DFT results

Formula; Space group; Case; Functional; Remark; Result; experiment
BaZnP2O7; P-1; -; PBE0; -; theoretical band gap 7.21 eV; -
monoclinic germanium phosphide; C2/m, No. 12; -; RPBE; it relaxed far from the starting structure; formation energy -0.04 eV per atom; formation enthalpy = -21 kJ/mol, or -0.11 eV/atom (298.15 K)
L12 FeNi3; Pm-3m; -; PBE0; -; net magnetic moment 1.52 μB per atom; saturation moment per atom = 1.183 μB (magnetic induction)
forsterite (magnesium orthosilicate); -; -; PBE0; -; bulk modulus 130 GPa; bulk modulus = 128.2 GPa (forsterite, 298 K, adiabatic, Voigt-Reuss-Hill average)
C15 HoPt2; -; -; hybrid DFT (HSE06); -; volume 18.3 Å³ per atom; volume = 18.19 Å³/atom (diffraction)
rocksalt potassium bromide; -; -; PBE0; -; Debye temperature 172 K; Debye temperature = 177 K (calorimetric, low-temperature limit)
c-silicon; -; -; HSE06+D3; -; theoretical least direct gap 3.32 eV; smallest direct gap = 3.29 eV (single crystal, 300 K, low-field Schottky-barrier electroreflectance)
thallium vanadium sulfide (Tl3VS4); I-43m, No. 217; -; DFT (PBEsol); -; formation energy -0.58 eV per atom; -
o-Fe7C3; Pnma, No. 62; -; optB86b-vdW; -; volume 8.9 Å³ per atom; volume = 9.31 Å³/atom (diffraction)
AsSeI; P21/c, No. 14; on the r2SCAN+rVV10 structure; r²SCAN0; -; theoretical least direct gap 2.94 eV; -
rutile manganese difluoride; -; -; HSE06+D3; D3 may have made this false; electronic permittivity 2.29; electronic permittivity = 2.25 (rutile, single crystal, along c, infrared reflectivity)
Sm2Mn3Sb4S12; C2/m, No. 12; -; AM05; 4f moments left out; spin moment of Mn 3.96 μB; -
pyrite-type platinum diarsenide; -; -; AM05; -; lattice constant a 5.972 Å; a = 5.94 Å (sperrylite, pyrite type, X-ray diffraction)
alamosite (lead metasilicate); -; -; B3LYP; -; volume 15.9 Å³ per atom; volume = 14.79 Å³/atom (diffraction)
BaNd2Ti3O10; P21/m, No. 11; -; HSE06+D3; "it relaxed far from the starting structure; 4f levels left out"; theoretical band gap 4.02 eV; -
PtSe2; P-3m1; -; r²SCAN+D3; -; formation energy -0.45 eV per atom; -
Cr3Ir; Pm-3n; -; optB88-vdW; -; spin moment of Cr 1.04 μB; -
strontium chromate (SrCrO4); P21/c, No. 14; -; BLYP; -; "lattice constant a 6.929 Å; lattice constant b 7.566 Å; lattice constant c 8.779 Å; cell angle β 126.14 degrees"; a = 7.065, b = 7.376, c = 6.741 Å (monazite-type, P21/n setting, powder XRD, on the paper's own axes)
L12 LiAl3; -; -; DFT (r2SCAN); -; cohesive energy 3.18 eV per atom; -
skutterudite CoAs3; Im-3; -; r²SCAN, at 300 K with vibrations; -; volume 17.4 Å³ per atom; volume = 17.26 Å³/atom (diffraction)
A15 V3Ir; Pm-3n; -; BEEF-vdW; -; lattice constant a 4.788 Å; a = 4.785 Å (Cr3Si type)
β-silver(I) iodide; P63mc, No. 186; -; DFT (PBEsol); -; formation energy -0.19 eV per atom; formation enthalpy = -14.9 kcal/mol (hexagonal)
FeB-type LaSi; Pnma; -; rev-vdW-DF2; -; net magnetic moment 0.00 μB per atom; -
antifluorite sodium selenide; -; on the r2SCAN+rVV10 structure; G₀W₀@PBE; -; theoretical band gap 3.84 eV; -